Computed values

Q: What does hybrid DFT (HSE06) give for a neutral Te vacancy defect (site 1 of 6) in monoclinic Cd2HgTe3 [Cm, no. 8] (36-atom cell)?
A: The calculated largest eigenvalue gap in the neighborhood of the Fermi level is 1.357 eV and the calculated HOMO-LUMO gap is 1.357 eV.

Q: What does DFT-PBEsol give for the hexagonal Pd5AgSn3 (11-20) surface [P63/mcm, no. 193] (7.9 Å film)?
A: The density of states N(E) averaged over approximately EF ± 0.2 eV is 0.513 states/eV per atom.

Q: What does DFT-PBEsol give for triclinic ordered Sr0.5Ca0.5AsP2 [P1, no. 1]?
A: The V/N is 21.9 Å3/atom.

Task: estimate the DFT (r2SCAN) result for a neutral Te self-interstitial in triclinic ordered Cd0.2Hg0.2Zn0.6Te [P1, no. 1] (30-atom cell, from the pure elements).
Answer: formation enthalpy 2.06 eV

Q: What does DFT (r2SCAN) give for the (110) surface of Ti2Pt2GaSb [I-42d] (8.6 Å film)?
A: The mean nearest-neighbor separation is 2.537 Å, the film thickness (nucleus to nucleus) is 7.036 Å and the shortest interatomic distance is 2.484 Å.

Task: estimate the DFT (r2SCAN) result for the (110) surface of TiRu2Si [Fm-3m] (6.3 Å film).
Answer: density of states N(E) averaged over approximately EF ± 0.2 eV 0.564 states/eV per atom

Task: estimate the DD-RSH-CAM result for a neutral Te vacancy defect (next to 6 Pb) in rhombohedral Pb3SnSe2Te2 [R3m, no. 160] (32-atom cell).
Answer: calculated largest eigenvalue gap in the neighborhood of the Fermi level 0.391 eV and calculated HOMO-LUMO gap 0.391 eV

Task: estimate the DFT (r2SCAN) result for the cubic KHgTlTe (110) surface [F-43m, no. 216] (8.5 Å film) (remark: doubtful: the cells may differ in a second way, such as a distortion that only some of them made, so their differences needn't come from the stated change).
Answer: VBM depth below vacuum 4.07 eV

Task: estimate the hybrid DFT (HSE06) result for a Lu atom occupying a Sc lattice site in tetragonal ScRhAu2 [P4/mmm, no. 123] (1 in 8).
Answer: ΔE_sub -0.01 eV

When undoped GeO2 (rutile, P42/mnm) is measured, the band gap is 4.68 eV (10 K, optical absorption).
Task: estimate the DD-r2SCANH result for a neutral Ge vacancy defect in alpha-cristobalite GeO2 [P41212, no. 92] (24-atom cell).
Answer: calculated largest eigenvalue gap in the neighborhood of the Fermi level 4.236 eV, calculated HOMO-LUMO gap 4.236 eV, net spin magnetization integrated over the cell 4 Bohr magnetons and highest spin moment of any atom 0.927 Bohr magnetons

Q: What does hybrid DFT (HSE06) give for a Rb atom occupying a Cs lattice site in orthorhombic Cs2PtSSe [Imm2, no. 44] (6.25% Rb)?
A: The unit cell dimension a is 3.758 Å, the b lattice parameter is 10.60 Å, the lattice parameter c is 7.730 Å, the doped-site bond distance d_avg, averaged over the 17 nearest neighbours is 3.950 Å and the atomic volume change ΔΩ/Ω0 is -0.500 %.

Task: estimate the hybrid DFT (HSE06) result for Sr2ZnNAs [P21/m].
Answer: calculated E_gap 1.54 eV

Task: estimate the DFT (LDA) result for S substituting for O (3-fold site) in Rb2H2SeO2Cl4 [Cmc21] (1 in 8).
Answer: ΔE_sub 2.02 eV

Q: What does DFT-PBEsol give for the monoclinic Co2AgCu2Al5 (010) surface [Cm, no. 8] (6.0 Å film)?
A: The density of states N(E) averaged over approximately EF ± 0.2 eV is 0.563 states/eV per atom.

Q: What does HSE06+D3 give for a freestanding sheet of trigonal AlPSiS [P3m1, no. 156] (2 layers) (remark: doubtful)?
A: The E_vac − E_CBM is 5.12 eV.

Task: estimate the DFT-PBEsol result for orthorhombic VFe2Sn3 [Cmmm, no. 65].
Answer: density of states N(E) averaged over approximately EF ± 0.4 eV 0.894 states/eV per atom, spin polarisation in the vicinity of the Fermi level 13.51 % and highest spin moment of any atom 1.825 Bohr magnetons

Task: estimate the DFT (r2SCAN) result for CsCrTe2 [R-3m].
Answer: electron band mass 0.32 m₀

Task: estimate the hybrid DFT (HSE06) result for a Se atom occupying a S lattice site (site 2 of 3) in monoclinic Sr2Hf3S8 [C2/m, no. 12] (1 in 16).
Answer: unit cell dimension a 14.39 Å, b lattice parameter 7.623 Å, lattice parameter c 6.477 Å, doped-site bond distance d_avg, averaged over the 2 nearest neighbours 2.614 Å and atomic volume change ΔΩ/Ω0 0.657 %

Q: What does hybrid DFT (HSE06) give for Zn2Cd2SSeTe2 [P-4]?
A: The V/N is 27.9 Å3/atom.

Task: estimate the HSEsol result for a sheet of Bi3S4 [R-3m] (2 layers).
Answer: calculated E_gap 0.00 eV

Task: estimate the DFT (r2SCAN) result for the monoclinic In8Sn3 (110) surface [C2/m, no. 12] (13.0 Å film) (remark: doubtful).
Answer: density of states N(E) averaged over approximately EF ± 0.2 eV 0.424 states/eV per atom

Task: estimate the PET-OMAD-S (machine-learned potential) result for tetragonal BeZn4S5 [I-4m2, no. 119].
Answer: lowest optical phonon frequency at Γ (imaginary shown as negative) 72.18 1/cm

Task: estimate the DFT (r2SCAN) result for a Ge atom occupying a Sn lattice site in hexagonal Ti5Sn3 [P63/mcm, no. 193] (1 in 12).
Answer: unit cell dimension a 8.007 Å, lattice parameter c 5.411 Å, doped-site bond distance d_avg, averaged over the 11 nearest neighbours 2.825 Å and atomic volume change ΔΩ/Ω0 -1.242 %

Measurements on undoped Cu2ZnSnSe4 (kesterite, I-4) find a band gap of 1.0 eV (approximate value).
Q: What does r2SCANh give for a Mo atom occupying a Sn lattice site in kesterite-type Cu2ZnSnSe4 (1 in 4)?
A: The calculated largest eigenvalue gap in the neighborhood of the Fermi level is 0.961 eV, the calculated HOMO-LUMO gap is 0.961 eV, the net spin magnetization integrated over the cell is 2 Bohr magnetons and the highest spin moment of any atom is 1.685 Bohr magnetons.